Calculated properties

PBE gives 2H-CuInO2 (remark: without LO-TO splitting) a highest-frequency Γ mode without LO–TO splitting of 678 1/cm. In the lab, CuInO2 (3-layer polytype, R-3m) shows a highest zone-centre phonon of 678 cm⁻¹ (powder, Raman).
PBEsol predicts that beta-N4Si3 has a harmonic average of the effective mass of holes over crystal directions of 1.000 m0.
SevenNet-0 (machine-learned potential) predicts that C (Fd-3m) has a bulk modulus B_0 of 392 GPa. In the lab, C (Fd-3m) shows a bulk modulus of 443 GPa (diamond, 298 K).
MACE-MPA-0 (machine-learned potential) predicts that AlGa2InO6 (R3) (+3% [0001] uniaxial strain, lateral dimensions fixed) has an energy relative to the unstrained structure of 8.070 meV/atom and an applied uniaxial stress (σ > 0 for tension) of 8.271 GPa.
LDA gives cubic spinel AlO4V2 (shear strain of +2.25% between the [110] and [001] directions) a D(E) averaged from about 0.4 eV below to about 0.4 eV above E_F of 0.599 states/eV per atom, an energy relative to the unstrained structure of 1.158 meV/atom and a shearing stress (τ) of 1.728 GPa.
HSE03 gives a free-standing 2D crystal of MoS3 an E_vac − E_VBM of 7.06 eV.
TPSS predicts that BaO6SnSrTi (Pmm2) has an average electron effective mass of 0.52 m0.
PBE gives Ti6AlSiC4 (P-6m2) (remark: doubtful: it includes the strain energy of another functional's geometry) an E_f of -0.83 eV/atom.
PET-MAD-S 1.6 (machine-learned potential) gives AlGa2N3 (Cc) (biaxially strained by -3% in the (001) plane) a V/N of 10.5 Å^3/atom.
WC predicts that Co9NbTa2 (R3m) (remark: doubtful: it includes the strain energy of another functional's geometry) has an E_f of -0.25 eV/atom.
HSEsol gives AlGaO6Y2 (P-6m2) (keeping the Sc2GaAlO6 lattice) a calculated minimum direct band gap of 5.644 eV.
r2SCAN predicts that ordered Ba0.5Sr0.5In3 (Fm-3m) (keeping the BaSrPb6 lattice) (remark: doubtful) has a D(E) averaged from about 0.2 eV below to about 0.2 eV above E_F of 0.570 states/eV per atom.
PBE predicts that In5Al3N4P4 (P3m1) has an E_f of -0.15 eV/atom.
r2SCAN predicts that In2AuBi (F-43m) has a V/N of 25.4 Å^3/atom.
PBEsol gives BaCaHf2O6 (Pm) a V/N of 14.0 Å^3/atom.
SevenNet-0 (machine-learned potential) gives ordered Sn0.25Si0.25Ge0.5 (R3m) a V/N of 25.5 Å^3/atom.
LDA gives a free-standing 2D crystal of ordered InTe0.5Se0.5 a harmonic average of the effective mass of holes over crystal directions of 0.204 m0 and an average two-dimensional elastic modulus E_2D of 48.06 N/m.
MACE-MPA-0 (machine-learned potential) gives zinc-blende GaN (F-43m) (uniaxial strain ∥ [111]: +0.5%) an energy relative to the unstrained structure of 0.313 meV/atom and an applied uniaxial stress (σ > 0 for tension) of 1.702 GPa.
PET-MAD-S 1.6+D3(BJ) (machine-learned potential) predicts that MoS3TeW (P3m1) (biaxially strained by +3% in the (0001) plane) has a lowest Γ-point phonon frequency excluding acoustic modes (imaginary reported as negative) of 25.46 1/cm.
r2SCAN+D3(BJ) gives Br4Ge (P-43m) (+4.5% (001) biaxial strain, out-of-plane dimension fixed) (remark: doubtful) a harmonic average of the effective mass of holes over crystal directions of 2.567 m0.
PET-MAD-S 1.6 (machine-learned potential) gives ordered Hf0.5Ti0.5N (C2) (biaxially strained by -1.2% in the (001) plane) a V/N of 10.5 Å^3/atom.
PBEsol gives NaSn3 (Pm-3m) (-1.2% uniaxial strain along [001]) (remark: doubtful) an average v_F of 7.095 10⁵ m/s.
PBE predicts that Ba2S6TiV (P-3m1) (remark: doubtful: it includes the strain energy of another functional's geometry) has an E_f of -1.50 eV/atom.
PBEsol predicts that AlAsInP (Pmm2) (biaxially strained by -0.75% in the (001) plane) has a V/N of 23.9 Å^3/atom.
r2SCAN predicts that Cd2MgO4Zn (Pmmm) has a calculated minimum direct band gap of 0.633 eV.
PET-MAD-S 1.6 (machine-learned potential) predicts that CO2Ti2 (I-4m2) (uniaxial strain ∥ [100]: +1%) has a V/N of 12.7 Å^3/atom.
PET-MAD-S 1.6 (machine-learned potential) predicts that BiCa4Zn (P4mm) has an elastic tensor component C44 of 19.51 GPa, a Poisson's ratio (Hill) of 0.231, a polycrystalline P-wave velocity of 3.697 km/s, a polycrystalline transverse sound velocity of 2.186 km/s and an elastic Debye temperature θ_D of 226.8 K.
r2SCAN predicts that Pb2HfZrO6 (P4/mmm) has a unit-cell parameter a of 4.145 Å, a cell parameter along the c axis of 8.293 Å, a D_calc of 9.090 g/cc and a ⟨d_NN⟩ of 2.240 Å.
r2SCAN predicts that PbSi3C2Ge2 (Cmm2) (-2% uniaxial strain along [001]) has a longest Pb bond length in the first coordination shell of 2.671 Å and a mean lateral strain ε_lat of 0.555 %.
vdW-DF2 gives AlLi2Tl (Fm-3m) a bulk modulus B_0 of 25 GPa.
r2SCAN predicts that Cu2MnO4 (Imma) has a magnetic moment of 0.67 μB per atom.
HSEsol predicts that a free-standing 2D crystal of AsScSe2Te (remark: doubtful) has an EA of 4.19 eV.